Computed values

Ba2SrHf2O7 in I4/mmm was studied in DFT (PBEsol), where its bulk modulus equals 135 GPa.

Within DFT (PBEsol), Mg7Sn in Fm-3m is found to have a bulk modulus of 40 GPa.

Mg6TlGaN in F-43m was studied in AM05, where its bulk modulus equals 54 GPa.

Within DFT (PBEsol), WPt3Cu2 in P4/mmm is found to have a bulk modulus of 246 GPa.

Within PET-OMAD-S (machine-learned potential), TaWGe2Si2 in Cmmm is found to have a bulk modulus of 182 GPa.

ordered HgSe0.2Te0.8 in R3m was studied in Stillinger-Weber (force field), where its bulk modulus equals 44 GPa.

Within DFT (PBEsol), BeZn3STe3 in R3m is found to have a bulk modulus of 58 GPa.

YNi4Ga in Cmmm was studied in hybrid DFT (HSE06), where its bulk modulus equals 146 GPa.

Zr2VCN2 in Cm was studied in PET-OMat-S (machine-learned potential), where its bulk modulus equals 219 GPa.

In4PAs2Sb in P-4m2 was studied in DFT (LDA), where its bulk modulus equals 60 GPa.

Y4SnN2S in P-6m2 was studied in PET-MAD-S 1.6 (machine-learned potential), where its bulk modulus equals 102 GPa.

Within DFT (PBEsol), BaIn2Te4 in P4/nbm is found to have a bulk modulus of 23 GPa.

Cd2Hg3Zn3Se8 in P3m1 was studied in DFT (PBEsol), where its bulk modulus equals 54 GPa.

Within MACE-MPA-0 (machine-learned potential), In2SeMoO8 in Cmmm is found to have a bulk modulus of 145 GPa.

hexagonal cesium magnesium chloride in P63/mmc was studied in DFT (PBEsol), where its bulk modulus equals 16 GPa.

Within MACE-MPA-0 (machine-learned potential), Ba2AlAsO6 in Fm-3m is found to have a bulk modulus of 156 GPa.

cotunnite-type strontium hydride in Pnma was studied in DFT (r2SCAN), where its bulk modulus equals 40 GPa. Experimentally, SrH2 (P63/mmc) has a bulk modulus of 42.4 GPa (extrapolated to zero pressure from above about 7 GPa, at room temperature, by x-ray diffraction under compression, on a powder).

Within MACE-MPA-0 (machine-learned potential), CdLa2SiO6 in R-3 is found to have a bulk modulus of 140 GPa.

Within DFT (PBEsol), Li2TlPO4 in I-42m is found to have a bulk modulus of 65 GPa.

Cs3KAuI2Cl in Pm was studied in SevenNet-l3i5 (machine-learned potential), where its bulk modulus equals 9 GPa.

Within DFT (PBEsol), LaAsO4 in I41/a is found to have a bulk modulus of 137 GPa.

AuGeAs in P3m1 was studied in hybrid DFT (HSE06), where its bulk modulus equals 92 GPa.

Within DFT (PBEsol), PdPt5Sn2 in I4/mmm is found to have a bulk modulus of 223 GPa.

Within PET-MAD-S 1.6 (machine-learned potential), B3PAsSb in Imm2 is found to have a bulk modulus of 134 GPa.